DFT results

| Compound | Symmetry | Method | Remark | Result | experiment |
|---|---|---|---|---|---|
| Fe4Nb3B7 | Cmcm | r2SCAN | - | B0 273 GPa | - |
| Sc6P2S | P2_1/c | r2SCAN | metallic, and in good metals electrons carry most of the heat | bulk/shear modulus ratio 1.70; longitudinal sound velocity 6.48 km/s; transverse wave speed cT 3.72 km/s; mean sound velocity vm 4.13 km/s; Debye temperature TD 453 K; minimum lattice contribution to the thermal conductivity 1.1 W/(m K) | - |
| AlZn5 | C2/m | r2SCAN | - | average volume per atom 14.7 Å^3/atom | - |
| Zr6FeSe2 | P-62m | r2SCAN | - | Zr 4d contribution to N(EF) in states per eV per Zr atom 0.61; Fe 3d contribution to N(EF) in states per eV per Fe atom 0.60; Se 4p contribution to N(EF) in states per eV per Se atom 0.047 | - |
| C14H18N2OS | P-1 | r²SCAN with spin–orbit coupling | - | hole-band spin splitting 0.00 meV; spin-splitting parameter α of the valence band 0.00 eV Å; CB spin splitting 0.00 meV; coefficient α of the linear-in-k spin splitting in the conduction band 0.00 eV Å | - |
| Mg2Pb | Fm-3m | r2SCAN | - | average volume per atom 26.6 Å^3/atom | volume = 26.38 Å³/atom (293 K, diffraction) |
| AlGa4Zn7 | P-3m1 | r2SCAN | - | bulk resistivity times mean free path along the axis where the product is largest 9.53 ×10⁻¹⁶ Ω m² | - |
| Ba5AgAu4 | P4/mmm | r2SCAN | - | average atomic basin volume of barium from Bader analysis 27.8 Å³; average atomic basin volume of silver from Bader analysis 36.2 Å³; average atomic basin volume of gold from Bader analysis 36.2 Å³ | - |
| Mg2IrCu | P4/mmm | r2SCAN | - | imaginary part of the interband dielectric function at 3 eV 11; imaginary part of the interband dielectric function at 5 eV 4.5 | - |
| ZnMg4O5 | C2/m | r²SCAN shifted to the HSE06 gap | - | long-wavelength refractive index 1.75; ε∞ 3.07; refractive index at a wavelength of 589 nm 1.77; Δn (long-wavelength limit) 0.002; Δn(589 nm) 0.002; constringence 57 | - |
| Ga4Cu4Pd | I4/mmm | r2SCAN | - | C_abs/V of a small sphere in water (400–700 nm) 15 μm²/μm³; C_abs/V of a small sphere in water (700–1350 nm) 2.6 μm²/μm³ | - |
| C12H14Cl6N2Pu | P-1 | r²SCAN+rVV10 | - | average atomic basin volume of nitrogen from Bader analysis 13.9 Å³; average atomic basin volume of hydrogen from Bader analysis 5.5 Å³; average atomic basin volume of plutonium from Bader analysis 17.9 Å³; average atomic basin volume of carbon from Bader analysis 10.2 Å³; average atomic basin volume of chlorine from Bader analysis 33.1 Å³ | - |